At the GLLB-SC level, chalcopyrite MgGeAs2 shows a hole effective mass (harmonic mean over directions) of 0.215 m_0. At the DFT-PBEsol level, VFe2NiPt (No. 13) (superlattice with a 2 + 2 repeat) (remark: doubtful) shows a density of electronic states g(E) within roughly 0.4 eV on either side of the Fermi level of 1.108 states/eV per atom, a spin polarisation of the electronic states near the Fermi level of -25.25 % and a largest local magnetic moment (spin contribution) of 2.486 Bohr magnetons. According to hybrid DFT (HSE06), Sc3InS6 (No. 146) has an E_f of -1.73 eV atom⁻¹. According to MVS, 4H-SnS2 has a computed E_gap of 2.24 eV. When it is measured, the band gap is 2.22 eV (4-layer polytype, optical absorption). According to PET-OMat-S (machine-learned potential), Co4Fe2AlGa (No. 123) (superlattice with a 1 + 1 repeat) has a V/N of 11.6 Å^3/atom. At the HISS level, SrCaGe2O6 (No. 51) (superlattice with a 2 + 2 repeat) shows a hole effective mass (harmonic mean over directions) of 0.928 m_0, a G_VRH of 143.7 GPa, an E_Hill of 353.9 GPa, a ν_VRH of 0.231, a v_L (polycrystal) of 8.387 km/s and a v_t (polycrystal) of 4.958 km/s. According to MVS, HfRh2AsP (No. 164) (superlattice with a 2 + 2 repeat) has a density of electronic states g(E) within roughly 0.4 eV on either side of the Fermi level of 0.486 states/eV per atom. According to vdW-DF3-opt1, Sc2TaNbN4 (No. 160) (superlattice with a 1 + 1 repeat) has a density of electronic states g(E) within roughly 0.4 eV on either side of the Fermi level of 0.093 states/eV per atom. At the r2SCAN+D3(BJ) level, a sheet of InSb2Se (remark: doubtful) shows a work function Φ of 5.48 eV. At the DFT (r2SCAN) level, MoWO6 (P3) (2 + 2 superlattice) shows an E_f of -2.15 eV atom⁻¹. At the PET-OMat-S (machine-learned potential) level, SrCaMg2Cu4 (P4/mmm) (1 + 1 superlattice) shows a bulk elastic modulus of 46 GPa. At the DFT (LDA) level, Sc2AsSb (R-3m) (remark: doubtful: it includes the strain energy of another functional's geometry) shows an E_f of -1.23 eV atom⁻¹.